crystal, space group, case, functional, calculated E_g [eV], observed
Al2SeS, "P3m1, #156", -, HSE06, 2.01, -
disodium selenate (Na2SeO4), "Fddd, #70", "ε_[001] = +2.4%, uniaxial", LDA, 3.12, -
K2NbBiO6, Fm-3m, -, HSE06@PBE, 1.81, -
TaNb3S8, P3m1, -, PBE+D3(BJ), 0.00, -
rock-salt LaTe, Fm-3m, -, LDA (VWN), 0.00, "band gap 0 eV (NaCl type, a metal, no gap)"
Ni2Ti2GeSi, "P2_1/m, #11", under biaxial strain of -0.5% in the (010) plane, LDA, 0.00, -
GaHgS2, "P-6m2, #187", -, r²SCAN+D3(BJ)-ATM+SOC, 0.00, -
LaBa2SbO6, "C2/m, #12", under 12 GPa pressure, LDA, 4.42, -
WAl, P4/mmm, on the lattice of TiAl, PBE, 0.00, -
Ag2IBr, "Imma, #74", -, GFN1-xTB (tight binding), 1.57, -
β-trisilicon tetranitride, -, under biaxial strain of +2% in the (10-10) plane, HSE06@PBE, 5.38, unstrained Si3N4 (amorphous): band gap 5.0 eV (298 K)
HgCd2MgSe4, "Pmm2, #25", "ε_[010] = +3%, uniaxial", GLLB-SC, 1.27, -
Al2YLuO6, "Imm2, #44", -, PBE, 4.53, -
HgMg3F8, "Pmmm, #47", -, LDA, 2.51, -
SnGeSi2O8, "Pm, #6", under 7.5 GPa pressure, GW (G0W0 from PBE), 4.53, -
SnSi6C7, "R3m, #160", "uniaxial strain ∥ [1-100]: +3%, transverse dimensions constant", GFN1-xTB (tight binding), 1.89, -
cesium manganese triiodide (CsMnI3), "P6_3/mmc, #194", under biaxial strain of +2% in the (0001) plane, PBEsol, 1.79, -
VRb2PAs, "Immm, #71", -, r2SCAN, 0.00, -
NbNaSe2, "P6_3/mmc, #194", under biaxial strain of -2.4% in the (0001) plane, PBE0@PBE, 1.52, -
W4Se7Te, "P3m1, #156", -, GFN1-xTB (tight binding), 0.85, -
hexagonal gallium monosulfide, -, initialized in the P63/mmc phase, LDA (VWN), 1.41, band gap 2.5 eV
ZrO2, Pca21, -, PBEsol, 3.85, ZrO2 (phase not stated): band gap 5.6 eV
Sn3SSe5, "P3m1, #156", "ε_[0001] = -1.5%, uniaxial", PBE+D3(BJ), 0.38, "unstrained Sn3SSe5 (alloy, P-3m1): optical gap 1.41 eV (300 K, piezoreflectance)"
Sn5ZnSe6, "Cmm2, #35", -, rVV10, 0.00, -